## intermetallic Rh₂In₂Sn in P4/mbm
r²SCAN results
cell parameter a: 7.030 Å
lattice constant c: 3.778 Å
volumetric mass density: 9.858 g/cm3
⟨dNN⟩: 2.695 Å
min. internuclear distance: 2.669 Å

## barium tin oxide (Ba₃SnO) in Imma
r²SCAN results
cell parameter a: 7.733 Å
b-axis lattice constant: 10.94 Å
lattice constant c: 7.742 Å
lab value: a = 7.676, b = 10.856, c = 7.676 Å (single crystal, 100 K, single-crystal XRD, on the paper's own axes)

## MgNi₂O₆Sb in R3
r²SCAN results
cell parameter a: 5.064 Å
lattice constant c: 13.78 Å

## Al₇As₃P₄ in C2, Sn_{P} defect (site 2 of 2), 1 of 8 replaced
r²SCAN results
cell parameter a: 12.47 Å
b-axis lattice constant: 5.627 Å
lattice constant c: 8.903 Å
average nearest-neighbor distance at the 4-coordinate dopant site: 2.614 Å
per-atom volume change ΔV/V0: 2.876 %

## LaPd4Ga in Cmmm, Sn substituting for Ga, 25% Sn
r²SCAN results
cell parameter a: 5.614 Å
b-axis lattice constant: 8.823 Å
lattice constant c: 4.476 Å
average nearest-neighbor distance at the 8-coordinate dopant site: 2.696 Å
per-atom volume change ΔV/V0: 1.819 %

## Mo₂S₃Se₃V in Cm
r²SCAN+D3(BJ) results
cell parameter a: 15.45 Å
b-axis lattice constant: 3.243 Å
lattice constant c: 7.300 Å
volumetric mass density: 5.633 g/cm3
⟨dNN⟩: 2.412 Å
conventional-cell β: 111.8 °

## titanium aluminum chloride (TiAl₂Cl₈) in C2/c, Nb_{Ti} defect, 1 of 4 replaced
r²SCAN+D3(BJ) results
cell parameter a: 17.02 Å
b-axis lattice constant: 7.524 Å
lattice constant c: 11.78 Å
average nearest-neighbor distance at the 6-coordinate dopant site: 2.591 Å
per-atom volume change ΔV/V0: 0.163 %

## Zn2OSe in I-42d, As substituting for Se, 1 in 8
r²SCAN results
cell parameter a: 5.120 Å
lattice constant c: 10.07 Å
average nearest-neighbor distance at the 4-coordinate dopant site: 2.414 Å
per-atom volume change ΔV/V0: 0.091 %

## Br₄Cl₂Cs₂Ru in I4/mmm
GGA-PBEsol results
cell parameter a: 7.287 Å
lattice constant c: 10.63 Å

## intermetallic Ti₂InAl in P4/mmm
r²SCAN results
cell parameter a: 2.895 Å
lattice constant c: 8.341 Å
volumetric mass density: 5.643 g/cm3
⟨dNN⟩: 2.831 Å
mean separation ⟨d⟩ between titanium and its 12 closest neighbors: 2.914 Å

## orthorhombic LaInO3 in Pnma, As substituting for O (3-fold site), 1 in 24
r²SCAN results
cell parameter a: 6.068 Å
b-axis lattice constant: 8.287 Å
lattice constant c: 5.819 Å
average nearest-neighbor distance at the 3-coordinate dopant site: 2.573 Å
per-atom volume change ΔV/V0: 3.930 %

## thortveitite-type indium germanate
r²SCAN results
cell parameter a: 6.699 Å
b-axis lattice constant: 8.825 Å
lattice constant c: 4.944 Å
lab value: a = 6.647, b = 8.773, c = 4.918 Å (300 K, X-ray diffraction, on the paper's own axes)